| formula | symmetry | method | remark | bulk modulus B0 [GPa] | measured |
|---|---|---|---|---|---|
| YDyN₂ | P4/mmm, tetragonal | MACE-MPA-0 (machine-learned potential) | - | 160 | - |
| delta-NbN | - | RPBE | - | 296 | bulk modulus 348 GPa |
| Al₆WTi | P4/mmm, tetragonal | EAM (force field) | doubtful: it relaxed to a cell whose proportions differ from the given one's by over 8% | 83 | - |
| PtPdGe2 | P21/m | PET-OMat-S (machine-learned potential) | - | 132 | - |